- AgAuCd2As2 in R3m: DFT-PBE theoretical energy gap 0.00 eV
- RbLiTa2O6 in Amm2, on the lattice of KLiTa2O6: DFT-PBEsol theoretical energy gap 2.42 eV
- ordered Zr0.5Ti0.5MoSi2 in #25: DFT (LDA) theoretical energy gap 0.00 eV
- NbKO2S in #99, ε_biax = +1.5% in the (001) plane: GW (G0W0@PBE) theoretical energy gap 2.84 eV
- HfTa3C4 in C2/m, +2% biaxial strain in the (100) plane: RPBE theoretical energy gap 0.00 eV
- ordered Hg0.25Zn0.75S0.5Se0.5 in #25: DFT (LDA) theoretical energy gap 0.51 eV
- ordered Ge0.375Si0.625 in #38: HSEsol theoretical energy gap 0.83 eV
- AlCu3Pd3Fe in #115, ε_biax = +0.8% in the (001) plane: DFT-PBEsol theoretical energy gap 0.00 eV
- ordered AsSbS1.5Te1.5 in #12: PBE+D3(BJ) theoretical energy gap 0.18 eV
- cubic LaFeO3 in Pm-3m, at 2.5 GPa: DFT-PBE theoretical energy gap 0.00 eV
- GaSb: DFT-HSE06 theoretical energy gap 0.79 eV; vs experimental value: band gap = 0.72 eV (zinc blende, 300 K, optical absorption)
- B2 AlPd in #221: DFT-PBEsol theoretical energy gap 0.00 eV
- PAsO4 in #62, ε_biax = -0.8% in the (001) plane: r²SCAN+rVV10 theoretical energy gap 5.43 eV
- CuAu-ordered In0.5Ga0.5P in #115: TPSS theoretical energy gap 0.95 eV; vs experimental value: In0.5Ga0.5P (alloy, F-43m): band gap = 1.9 eV (298 K, direct, disordered, lattice-matched to GaAs, spectroscopic ellipsometry)
- Pb2ZrTiO6 in P4mm, +2.4% biaxial strain in the (001) plane, other dimensions held: DFT-HSE06 theoretical energy gap 3.02 eV
- ordered Ge0.625Si0.375 in #25, under uniaxial strain of +0.75% in the [100] direction: HSE06@PBE theoretical energy gap 0.96 eV
- SnHfSr2Te6 in #164, under 3 GPa pressure: optB86b-vdW theoretical energy gap 0.00 eV
- BiCa2Cl in #156: GLLB-SC theoretical energy gap 2.39 eV
- Sn3Si4Ge7 in Cm: revTPSS (remark: doubtful: so small a gap may close between the k-points) theoretical energy gap 0.09 eV
- MoNbN2 in #164, same cell size and shape as WMoN2: DFT-PBEsol theoretical energy gap 0.00 eV
- ordered Cd0.5Zn0.5SiO3 in #146: GW (G0W0@PBE) theoretical energy gap 4.96 eV
- MoTiTe4 in #10: SCAN theoretical energy gap 0.00 eV
- ordered Mg0.5Zn0.5Se in #8: DFT-PBEsol theoretical energy gap 1.89 eV
- ZnO, under uniaxial strain of +3% in the [0001] direction: PBEsol0 theoretical energy gap 3.02 eV; vs experimental value: unstrained ZnO (P63mc): band gap = 3.37 eV (300 K)